{"compound": "NbMnCoGa", "system": "(110) film, thickness: approx. 10 Å", "method": "optB86b-vdW", "WF [eV]": 4.7}
{"compound": "Mg2Pd(100)", "space_group": "I4/mcm", "system": "12.6 Å thick layer", "method": "HISS", "remark": "doubtful: it includes the strain energy of another functional's geometry", "surface energy [J m⁻²]": 1.3}
{"compound": "SrIrCuZn", "space_group": "R3m", "method": "DFT (PBEsol)", "Debye characteristic temperature from elastic data [K]": 233.0}
{"compound": "ZrCuGe(001)", "space_group": "P4/nmm", "system": "6.7 Å thick layer", "method": "DFT (r2SCAN)", "WF [eV]": 3.4}
{"compound": "Ca2SnO4", "space_group": "Pbam", "system": "Re substitutional on Sn, 1/4 substitution", "method": "PET-OMat-S+D3(BJ) (machine-learned potential)", "energy of substitution [eV]": 2.1}
{"compound": "LuNbSi", "space_group": "P4/nmm", "method": "HSE03", "computed Eg [eV]": 0.0}
{"compound": "Sn2SSe3", "space_group": "P-1", "method": "rev-vdW-DF2", "V/N [Å³ per atom]": 26}
{"compound": "Rb2TeO4", "space_group": "I4/mmm", "system": "N substituting for O (next to 2 Te), 1 in 20", "method": "r2SCAN+rVV10", "energy of substitution [eV]": 4.6}
{"compound": "Ti2In(010)", "space_group": "Cmcm", "system": "14.4 Å thick layer", "method": "DFT (PBEsol)", "N(E) within ~0.2 eV of EF [states/eV per atom]": 1.278}
{"compound": "Hf2ZrNi2Si3", "space_group": "C2/m", "system": "Pd substitutional on Ni (site 1 of 2), 1/12 substitution", "method": "r2SCAN+rVV10", "energy of substitution [eV]": 0.1}
{"compound": "BaS3", "space_group": "Aea2", "method": "DFT (r2SCAN)", "computed Eg [eV]": 1.4, "measured": "BaS3 (P-421m): band gap 2.6 eV (film, 295 K, optical transmission)"}
{"compound": "Mn2Ni3Ge", "space_group": "R-3m", "system": "neutral O in an interstitial position, 24-atom supercell, referenced to the pure elements", "method": "DFT (PBEsol)", "formation enthalpy [eV]": -0.9}
{"compound": "Ag6BiPSe8", "space_group": "F-43m", "method": "PET-OMAD-S (machine-learned potential)", "enthalpy of formation [eV atom⁻¹]": 0.0}
{"compound": "Si2CN4", "space_group": "Pc", "system": "vanadium substitutional on Si, 1/8 substitution", "method": "DFT (r2SCAN)", "net spin magnetic moment per cell [Bohr magnetons]": 1}
{"compound": "WRhPtNi", "space_group": "I-4m2", "method": "hybrid DFT (HSE06)", "N(E) within ~0.4 eV of EF [states/eV per atom]": 0.417}
{"compound": "MgLaY", "system": "(100) film, about 8 Å thick, with Zn for the outermost Mg", "method": "rVV10", "WF [eV]": 3.3}
{"compound": "W2V2S7Se", "space_group": "P3m1", "system": "neutral vanadium-on-W antisite defect (site 2 of 2), 36-atom supercell, referenced to the pure elements", "method": "rVV10", "formation enthalpy [eV]": -0.2}
{"compound": "Ca2Ir2GaSi", "space_group": "P4mm", "system": "neutral Si-on-Ga antisite defect, 24-atom supercell, referenced to the pure elements", "method": "SevenNet-l3i5 (machine-learned potential)", "formation enthalpy [eV]": -0.7}
{"compound": "Sr2MgIn2(100)", "space_group": "P4/mbm", "system": "11.9 Å thick layer", "method": "HISS", "WF [eV]": 2.6}
{"compound": "Hg2Zn2SeTe3", "space_group": "R3m", "system": "P substituting for Se, 1 in 4", "method": "vdW-DF2", "energy of substitution [eV]": 1.2}
{"compound": "kyanite (Al2SiO5)", "space_group": "P-1", "system": "Hg substituting for Al (site 2 of 4), 1 in 8", "method": "DFT (r2SCAN)", "net spin magnetic moment per cell [Bohr magnetons]": 1, "largest atomic spin magnetic moment [Bohr magnetons]": 0.293}
{"compound": "Ca2IrNi4Sb3", "space_group": "C222", "system": "As substitutional on Sb (4-fold site), 1/9 substitution", "method": "DFT (r2SCAN)", "N(E) within ~0.4 eV of EF [states/eV per atom]": 0.808}
{"compound": "NaSr3TaO6", "space_group": "R-3c", "method": "BLYP", "computed max. energy gap near EF [eV]": 4.001, "computed gap between the highest occupied and lowest unoccupied levels [eV]": 4.001}
{"compound": "Ba2MgUO6", "space_group": "Fm-3m", "system": "neutral Ba monovacancy, 40-atom supercell, referenced to the pure elements", "method": "PET-OMat-S+D3(BJ) (machine-learned potential)", "formation enthalpy [eV]": 8.5}